Calculated properties

HSE06 hybrid DFT gives lithium incorporated on the palladium sublattice in Nb2Pd4InGa (space group Pmmm) (1 in 16) (remark: doubtful: it includes the strain energy of another functional's geometry) an energy of substitution of 1.10 eV. r2SCAN+D3(BJ) predicts that antimony incorporated on the magnesium sublattice (next to 3 Se and 1 Te) in Mg2Cd4Se3Te3 (space group Cm) (1 in 6) (remark: doubtful: it includes the strain energy of another functional's geometry) has an energy of substitution of 3.78 eV. DFT-LDA predicts that Ca2Ge3O8 (110) (space group C2/m) (10.3 Å film) has an E_vac − E_VBM of 6.90 eV. MS0 predicts that B11 TiAu has an electronic density of states near the Fermi level (within about 0.4 eV) of 0.535 states/eV per atom. mBJ predicts that Ru substituting for Ca in CaWO4 (space group I41/a) (25% Ru) has a net magnetic moment of the simulation cell (spin only) of 4 Bohr magnetons and a maximum spin magnetic moment on a single atom of 3.372 Bohr magnetons. HSE06 hybrid DFT predicts that Mg2YAs2 (space group P-3m1) (remark: doubtful: it includes the strain energy of another functional's geometry) has a formation energy per atom of -1.01 eV/atom. HSE06 hybrid DFT predicts that CaMgGe (100) (space group Pnma) (14.8 Å film) has an E_vac − E_VBM of 2.22 eV. DFT-LDA predicts that HgZn2S3 (space group P3m1) has a bulk modulus B_0 of 78 GPa. DFT (PBEsol) gives NbWB (001) (space group Cmcm) (6.3 Å film) a work function Φ of 3.90 eV. r2SCAN+D3(BJ) gives phosphorus incorporated on the arsenic sublattice (3-fold site) in tetraarsenic triselenide (space group R-3m) (1 in 28) (remark: doubtful: it includes the strain energy of another functional's geometry) an energy of substitution of 0.27 eV. HISS gives the (110) surface of In4PAs3 (space group Pmn21) (8.3 Å film) an E_vac − E_VBM of 5.39 eV. CHGNet 0.3.0 (machine-learned potential) gives monoclinic Lu2O3 (space group C2/m) a mean atomic volume of 12.9 Å³ per atom. Measurements on Lu2O3 (I213) find a volume of 13.94 Å³/atom (diffraction). PBEsol+SOC predicts that HfCo6Zn5 (space group Cmmm) has an electronic density of states near the Fermi level (within about 0.4 eV) of 1.197 states/eV per atom. PET-OMAD-S (machine-learned potential) predicts that Zn substituting for Ag in LaPt4Ag (space group F-43m) (1 in 8) has an energy of substitution of -0.49 eV. HSE12s predicts that akimotoite (magnesium metasilicate) (space group R-3) has a calculated maximum gap around the Fermi energy of 8.886 eV and a calculated energy separation between the highest filled and lowest empty states of 8.886 eV. In experiments on MgSiO3 (enstatite, Pbca), the band gap is 8.8 eV (300 K, normal-incidence specular reflectance). HSE06 hybrid DFT predicts that KNaPdS2 (space group Cmc21) has a calculated smallest valence-to-conduction band gap at the same k-point of 2.747 eV. HSE12s predicts that CoFe (110) (space group Pm-3m) (7.9 Å film) has an electronic density of states near the Fermi level (within about 0.2 eV) of 0.146 states/eV per atom, an electron spin polarization in an energy window around E_F of 92.82 % and a maximum spin magnetic moment on a single atom of 3.492 Bohr magnetons. BEEF-vdW predicts that Y2Pt3CuGe4 (space group P-4m2) has an electronic density of states near the Fermi level (within about 0.4 eV) of 0.425 states/eV per atom. DFT-LDA predicts that MoGeO4 (110) (space group I41md) (6.8 Å film) has a maximum spin magnetic moment on a single atom of 0.000 Bohr magnetons. r2SCAN+D3(BJ)-ATM gives Cs3AuGe4 (001) (space group Pmmn) (12.2 Å film) an electron affinity χ of 2.29 eV. DFT (PBEsol) predicts that ordered CaSe0.8Te0.2 (001) (space group I4/m) (11.9 Å film) has a calculated band gap E_g of 1.90 eV. DFT (PBEsol) gives PtCo3Rh2Al6 (space group Amm2) a formation energy per atom of -0.80 eV/atom. HSE06 hybrid DFT gives zirconium incorporated on the scandium sublattice (site 1 of 2) in MgSc2GeO6 (space group R3) (1 in 14) a calculated maximum gap around the Fermi energy of 5.399 eV, a calculated energy separation between the highest filled and lowest empty states of 0.811 eV, a net magnetic moment of the simulation cell (spin only) of 1 Bohr magnetons and a maximum spin magnetic moment on a single atom of 0.389 Bohr magnetons. r2SCAN meta-GGA gives the (101) surface of AgCu4 (space group P4/mmm) (10.6 Å film) a work function Φ of 4.39 eV. PET-OMat-S (machine-learned potential) predicts that gold incorporated on the copper sublattice (site 4 of 5) in CoCu7 (space group P2/m) (1 in 28) has an energy of substitution of 0.05 eV. DFT-LDA predicts that Zn substituting for Na in Na2CS3 (space group C2/c) (1 in 12) (remark: doubtful: it includes the strain energy of another functional's geometry) has an energy of substitution of 1.59 eV. BEEF-vdW predicts that CaNiGa4 (001) (space group Pmma) (20.5 Å film) has a work function Φ of 3.40 eV. revM06 gives Bi2Sb4STe8 (space group P1) a calculated maximum gap around the Fermi energy of 1.752 eV and a calculated energy separation between the highest filled and lowest empty states of 1.752 eV. DFT (PBEsol) gives a neutral B vacancy (site 2 of 2) in Al3B2P5 (space group R3m) (30-atom cell) (remark: doubtful: the moment doesn't fit the electron count, so bands are partly filled on this k-mesh) a net magnetic moment of the simulation cell (spin only) of 1.268 Bohr magnetons and a maximum spin magnetic moment on a single atom of 0.106 Bohr magnetons. DFT-LDA predicts that ScPd (110) (space group Cmcm) (9.4 Å film) (remark: doubtful: it includes the strain energy of another functional's geometry) has a surface formation energy of 1.62 J/m². EV93 predicts that bismuth incorporated on the tellurium sublattice (next to 5 Pb and 1 Sn) in Pb6SnTe7 (space group R-3) (1 in 14) (remark: doubtful: the cells may differ in a second way, such as a distortion that only some of them made, so their differences needn't come from the stated change) has a calculated maximum gap around the Fermi energy of 0.770 eV. DFT (PBEsol) predicts that NiZnAs (space group P4/nmm) has an electronic density of states near the Fermi level (within about 0.4 eV) of 0.449 states/eV per atom.